Simulation summary

Task: estimate the r2SCAN+rVV10 result for Sr2La4P3O2 in I4/mmm.
Answer: modulus of rigidity 36.4 GPa, elastic modulus (E) 93.5 GPa, Poisson's ratio σ 0.29, theoretical density 5.18 g/cc, bulk modulus −V(∂P/∂V) 72.7 GPa and universal anisotropy index (5G_V/GR + KV/KR − 6) 0.22

Q: What does r2SCAN meta-GGA give for SrVF7 in P21/m?
A: The modulus of rigidity is 29.1 GPa, the elastic modulus (E) is 74.6 GPa, the Poisson's ratio σ is 0.28, the theoretical density is 4.09 g/cc, the bulk modulus −V(∂P/∂V) is 56.1 GPa and the universal anisotropy index (5G_V/GR + KV/KR − 6) is 0.44.

Task: estimate the r2SCAN meta-GGA result for Sr2(PO4)I in P21/c.
Answer: modulus of rigidity 18.0 GPa, elastic modulus (E) 45.7 GPa, Poisson's ratio σ 0.27, theoretical density 4.13 g/cc, bulk modulus −V(∂P/∂V) 30.2 GPa and universal anisotropy index (5G_V/GR + KV/KR − 6) 2.0

Q: What does r2SCAN meta-GGA give for BaSrCa2Au in P4/mmm, No. 123?
A: The modulus of rigidity is 12.4 GPa, the elastic modulus (E) is 31.3 GPa, the Poisson's ratio σ is 0.26, the theoretical density is 3.82 g/cc, the bulk modulus −V(∂P/∂V) is 21.6 GPa and the universal anisotropy index (5G_V/GR + KV/KR − 6) is 0.29.

Task: estimate the r2SCAN meta-GGA result for cubic SrTiO3 in Pm-3m.
Answer: modulus of rigidity 122 GPa, elastic modulus (E) 302 GPa, Poisson's ratio σ 0.23, theoretical density 5.11 g/cc, bulk modulus −V(∂P/∂V) 190 GPa and universal anisotropy index (5G_V/GR + KV/KR − 6) 0.00
In experiments on SrTiO3 (Pm-3m), the shear modulus is 116.8 GPa, the Young's modulus is 285 GPa, the Poisson's ratio is 0.236, the density is 5.13 g/cm³ (specific gravity) and the bulk modulus is 174 GPa.

Q: What does r2SCAN meta-GGA give for Ta5Mo4Pt in P4/mmm, No. 123?
A: The modulus of rigidity is 81.1 GPa, the elastic modulus (E) is 219 GPa, the Poisson's ratio σ is 0.35, the theoretical density is 14.8 g/cc, the bulk modulus −V(∂P/∂V) is 244 GPa and the universal anisotropy index (5G_V/GR + KV/KR − 6) is 0.48.

Q: What does r2SCAN meta-GGA give for Ca3Ni8Pd in R-3m, No. 166?
A: The modulus of rigidity is 51.3 GPa, the elastic modulus (E) is 134 GPa, the Poisson's ratio σ is 0.31, the theoretical density is 6.57 g/cc, the bulk modulus −V(∂P/∂V) is 115 GPa and the universal anisotropy index (5G_V/GR + KV/KR − 6) is 0.25.

Task: estimate the r2SCAN meta-GGA result for Ta2V3Si in R-3m, No. 166.
Answer: modulus of rigidity 86.1 GPa, elastic modulus (E) 227 GPa, Poisson's ratio σ 0.32, theoretical density 10.3 g/cc, bulk modulus −V(∂P/∂V) 204 GPa and universal anisotropy index (5G_V/GR + KV/KR − 6) 0.39

Task: estimate the r2SCAN meta-GGA result for Fe2Pd3Pt in Cmmm, No. 65.
Answer: modulus of rigidity 69.9 GPa, elastic modulus (E) 187 GPa, Poisson's ratio σ 0.34, theoretical density 12.2 g/cc, bulk modulus −V(∂P/∂V) 193 GPa and universal anisotropy index (5G_V/GR + KV/KR − 6) 0.70

Q: What does r2SCAN meta-GGA give for Sc4Os7Ge6 in Im-3m, No. 229?
A: The modulus of rigidity is 91.0 GPa, the elastic modulus (E) is 237 GPa, the Poisson's ratio σ is 0.30, the theoretical density is 12 g/cc, the bulk modulus −V(∂P/∂V) is 200 GPa and the universal anisotropy index (5G_V/GR + KV/KR − 6) is 0.11.

Q: What does r2SCAN meta-GGA give for Mg2Cu5Zn in P4/mmm, No. 123?
A: The modulus of rigidity is 34.2 GPa, the elastic modulus (E) is 92.8 GPa, the Poisson's ratio σ is 0.36, the theoretical density is 6.77 g/cc, the bulk modulus −V(∂P/∂V) is 107 GPa and the universal anisotropy index (5G_V/GR + KV/KR − 6) is 9.7.

Q: What does r2SCAN meta-GGA give for Rb4CaCd3F12 in Im-3m, No. 229?
A: The modulus of rigidity is 27.0 GPa, the elastic modulus (E) is 70.9 GPa, the Poisson's ratio σ is 0.31, the theoretical density is 4.54 g/cc, the bulk modulus −V(∂P/∂V) is 62.8 GPa and the universal anisotropy index (5G_V/GR + KV/KR − 6) is 0.95.

Task: estimate the r2SCAN meta-GGA result for BaLaON in R3m, No. 160.
Answer: modulus of rigidity 19.2 GPa, elastic modulus (E) 53.8 GPa, Poisson's ratio σ 0.40, theoretical density 6.37 g/cc, bulk modulus −V(∂P/∂V) 93.5 GPa and universal anisotropy index (5G_V/GR + KV/KR − 6) 16

Task: estimate the r2SCAN meta-GGA result for titanium in Fmmm, No. 69.
Answer: modulus of rigidity 24.5 GPa, elastic modulus (E) 67.7 GPa, Poisson's ratio σ 0.38, theoretical density 4.51 g/cc, bulk modulus −V(∂P/∂V) 89.6 GPa and universal anisotropy index (5G_V/GR + KV/KR − 6) 10
When Ti (P63/mmc) is measured, the shear modulus is 45 GPa (298 K, annealed), the Young's modulus is 105 GPa (293 K) and the Poisson's ratio is 0.32 (298 K). When Ti (hexagonal, P63/mmc) is measured, the density is 4.54 g/cm³. When Ti (phase not stated) is measured, the bulk modulus is 109.4 GPa (100 K, isothermal).

Task: estimate the r2SCAN meta-GGA result for Y3Ga4Al2 in C2/m, No. 12.
Answer: modulus of rigidity 59.5 GPa, elastic modulus (E) 142 GPa, Poisson's ratio σ 0.20, theoretical density 5.21 g/cc, bulk modulus −V(∂P/∂V) 74.4 GPa and universal anisotropy index (5G_V/GR + KV/KR − 6) 0.26

Q: What does r2SCAN meta-GGA give for Sc2CoZn in P4/mmm?
A: The modulus of rigidity is 53.0 GPa, the elastic modulus (E) is 132 GPa, the Poisson's ratio σ is 0.25, the theoretical density is 5.19 g/cc, the bulk modulus −V(∂P/∂V) is 87.9 GPa and the universal anisotropy index (5G_V/GR + KV/KR − 6) is 0.37.

Q: What does r2SCAN meta-GGA give for ScZrAl in I4mm, No. 107?
A: The modulus of rigidity is 43.8 GPa, the elastic modulus (E) is 112 GPa, the Poisson's ratio σ is 0.29, the theoretical density is 4.31 g/cc, the bulk modulus −V(∂P/∂V) is 87.2 GPa and the universal anisotropy index (5G_V/GR + KV/KR − 6) is 5.3.

Task: estimate the r2SCAN meta-GGA result for BaHfZn4 in P6/mmm.
Answer: modulus of rigidity 33.0 GPa, elastic modulus (E) 84.2 GPa, Poisson's ratio σ 0.28, theoretical density 7.31 g/cc, bulk modulus −V(∂P/∂V) 61.8 GPa and universal anisotropy index (5G_V/GR + KV/KR − 6) 1.5

Task: estimate the r2SCAN meta-GGA result for Dy2OSeF2 in P6_3/m, No. 176.
Answer: modulus of rigidity 56.3 GPa, elastic modulus (E) 143 GPa, Poisson's ratio σ 0.27, theoretical density 8.02 g/cc, bulk modulus −V(∂P/∂V) 100 GPa and universal anisotropy index (5G_V/GR + KV/KR − 6) 0.07

Task: estimate the r2SCAN meta-GGA result for Dy2FeGa8 in P4/mmm, No. 123.
Answer: modulus of rigidity 52.0 GPa, elastic modulus (E) 128 GPa, Poisson's ratio σ 0.23, theoretical density 7.93 g/cc, bulk modulus −V(∂P/∂V) 80.0 GPa and universal anisotropy index (5G_V/GR + KV/KR − 6) 0.07

Q: What does r2SCAN meta-GGA give for Zr5S2 in C2/c, No. 15?
A: The modulus of rigidity is 46.5 GPa, the elastic modulus (E) is 124 GPa, the Poisson's ratio σ is 0.33, the theoretical density is 6.28 g/cc, the bulk modulus −V(∂P/∂V) is 125 GPa and the universal anisotropy index (5G_V/GR + KV/KR − 6) is 0.52.

Q: What does r2SCAN meta-GGA give for SrMg3GeN4 in I41/a?
A: The modulus of rigidity is 72.9 GPa, the elastic modulus (E) is 182 GPa, the Poisson's ratio σ is 0.25, the theoretical density is 4.09 g/cc, the bulk modulus −V(∂P/∂V) is 121 GPa and the universal anisotropy index (5G_V/GR + KV/KR − 6) is 0.10.

Task: estimate the r2SCAN meta-GGA result for SrLa4Pt4 in I4/m, No. 87.
Answer: modulus of rigidity 20.8 GPa, elastic modulus (E) 54.9 GPa, Poisson's ratio σ 0.32, theoretical density 8.53 g/cc, bulk modulus −V(∂P/∂V) 50.4 GPa and universal anisotropy index (5G_V/GR + KV/KR − 6) 0.66

Q: What does r2SCAN meta-GGA give for Ba3Y2O5F2 in I4/mmm, No. 139?
A: The modulus of rigidity is 37.8 GPa, the elastic modulus (E) is 99.6 GPa, the Poisson's ratio σ is 0.32, the theoretical density is 5.40 g/cc, the bulk modulus −V(∂P/∂V) is 92.0 GPa and the universal anisotropy index (5G_V/GR + KV/KR − 6) is 0.38.

Task: estimate the r2SCAN meta-GGA result for YbCo2Al8 in Pbam, No. 55.
Answer: modulus of rigidity 78.7 GPa, elastic modulus (E) 190 GPa, Poisson's ratio σ 0.21, theoretical density 4.88 g/cc, bulk modulus −V(∂P/∂V) 109 GPa and universal anisotropy index (5G_V/GR + KV/KR − 6) 0.06

Q: What does r2SCAN meta-GGA give for CrPdAu6 in P4/mmm?
A: The modulus of rigidity is 26.1 GPa, the elastic modulus (E) is 74.1 GPa, the Poisson's ratio σ is 0.42, the theoretical density is 16.4 g/cc, the bulk modulus −V(∂P/∂V) is 148 GPa and the universal anisotropy index (5G_V/GR + KV/KR − 6) is 0.80.

Task: estimate the r2SCAN meta-GGA result for Ir3Zn2 in R-3m, No. 166.
Answer: modulus of rigidity 109 GPa, elastic modulus (E) 287 GPa, Poisson's ratio σ 0.31, theoretical density 16.9 g/cc, bulk modulus −V(∂P/∂V) 256 GPa and universal anisotropy index (5G_V/GR + KV/KR − 6) 0.96

Q: What does r2SCAN meta-GGA give for Sc6InGa2 in Immm, No. 71?
A: The modulus of rigidity is 48.2 GPa, the elastic modulus (E) is 118 GPa, the Poisson's ratio σ is 0.23, the theoretical density is 4.35 g/cc, the bulk modulus −V(∂P/∂V) is 71.9 GPa and the universal anisotropy index (5G_V/GR + KV/KR − 6) is 0.20.

Q: What does r2SCAN meta-GGA give for SrZnGaGe2 in I-4m2, No. 119?
A: The modulus of rigidity is 25.5 GPa, the elastic modulus (E) is 66.7 GPa, the Poisson's ratio σ is 0.31, the theoretical density is 5.75 g/cc, the bulk modulus −V(∂P/∂V) is 58.4 GPa and the universal anisotropy index (5G_V/GR + KV/KR − 6) is 0.54.

Task: estimate the r2SCAN meta-GGA result for Zn3Se2S in Cc, No. 9.
Answer: modulus of rigidity 31.9 GPa, elastic modulus (E) 82.9 GPa, Poisson's ratio σ 0.30, theoretical density 4.94 g/cc, bulk modulus −V(∂P/∂V) 69.2 GPa and universal anisotropy index (5G_V/GR + KV/KR − 6) 0.83

Q: What does r2SCAN meta-GGA give for FeIrAs4 in P2/m, No. 10?
A: The modulus of rigidity is 107 GPa, the elastic modulus (E) is 258 GPa, the Poisson's ratio σ is 0.21, the theoretical density is 9.24 g/cc, the bulk modulus −V(∂P/∂V) is 141 GPa and the universal anisotropy index (5G_V/GR + KV/KR − 6) is 0.95.

Q: What does r2SCAN meta-GGA give for NbMnP2 in Pnma, No. 62?
A: The modulus of rigidity is 95.7 GPa, the elastic modulus (E) is 232 GPa, the Poisson's ratio σ is 0.21, the theoretical density is 5.94 g/cc, the bulk modulus −V(∂P/∂V) is 133 GPa and the universal anisotropy index (5G_V/GR + KV/KR − 6) is 0.30.